PBEsol gives the titanium tungsten nickel silicide Ti2WNiSi4 in Pm, no. 6 (ε_biax = -2.4% in the (001) plane) an average volume per atom of 13.5 Å^3/atom.
LDA gives GeTiO4 in P21 (remark: doubtful) a calculated VBM–CBM gap of 4.09 eV.
r²SCANh predicts that PbGe2S3 in Immm has a calculated minimum direct energy gap of 0.462 eV.
mBJ gives ScAlN2 in R-3m a calculated minimum direct energy gap of 3.475 eV.
PBE+D3(BJ) predicts that laitakarite (Bi4Se3) in R-3m (+1.6% biaxial strain in the (0001) plane, other dimensions held) has an E_strained − E_unstrained of 4.935 meV/atom and a mean biaxial stress (tension positive) of 1.612 GPa.
LAK predicts that the Au-Ag-Pd-Sn compound Au4AgPdSn2 in R3m, no. 160 (remark: doubtful: it includes the strain energy of another functional's geometry) has a formation energy of 0.07 eV/atom.
r2SCAN predicts that ZnGeTi2O6 in R3, no. 146 (ε_biax = -2% in the (0001) plane) has an out-of-plane strain normal to (0001) of 3.913 %.
PET-OMAD-S (machine-learned potential) predicts that the potassium lead arsenide K2PbAs2 in Ibam, no. 72 has a formation energy of -0.25 eV/atom.
PBEsol predicts that a sheet of MoSe2 (remark: without LO-TO splitting) has a highest optical phonon frequency at Γ of 355 1/cm.
PBEsol gives body-centered cubic molybdenum a density of states within about 0.2 eV of the Fermi energy of 0.627 states/eV per atom, a Fermi velocity averaged over the Fermi surface of 7.766 10⁵ m/s, a direction-averaged Drude plasma frequency of 8.535 eV and an orientationally averaged ρλ figure of merit of 6.086 10⁻¹⁶ Ω m². In experiments on Mo (Im-3m), the plasma energy is 7.46 eV (by Drude fit to optical constants). In experiments on Mo (Im-3m), the product of resistivity and mean free path is 7.7 10⁻¹⁶ Ω m² (film, 295 K, by Fuchs' model, Fuchs-Sondheimer fit of resistivity against thickness).
PBE predicts that Sr2NdIn in Fm-3m has a crystallographic density D_x of 4.755 g/cc, an average distance from each atom to its closest neighbor of 3.666 Å, a cell parameter a of 8.465 Å and an average distance from the Nd site to its 8 nearest neighbors of 3.666 Å.
TPSS predicts that chromium monoantimonide (CrSb) in P6_3/mmc, no. 194 (at 7.5 GPa) has a density of states within about 0.2 eV of the Fermi energy of 0.534 states/eV per atom, a Fermi velocity averaged over the Fermi surface of 4.463 10⁵ m/s, a degree of spin polarisation around E_F of 17.58 % and a maximum local spin moment of 2.444 μB. As measured, CrSb (hexagonal, P63/mmc) at ambient pressure has an ordered moment of 2.7 μB (for Cr, neutron diffraction).
HSE06 predicts that Pb4As2S5Te2 in R-3m has a calculated minimum direct energy gap of 0.579 eV.
PBEsol predicts that the rubidium silver iodide RbAgI2 in P-3m1, no. 164 (at 3 GPa) (remark: without LO-TO splitting) has a highest optical phonon frequency at Γ of 121 1/cm.
PBE gives the hafnium tantalum carbide HfTa3C4 in Pm-3m, no. 221 (at 7.5 GPa) a frequency of the lowest Γ-point optical mode (negative values denote imaginary frequencies) of 152.9 1/cm.
LDA+SOC gives the mercury bismuth bromide Hg2BiBr in R-3m, no. 166 (at 2 GPa) a density of states within about 0.2 eV of the Fermi energy of 0.522 states/eV per atom and a Fermi velocity averaged over the Fermi surface of 4.457 10⁵ m/s.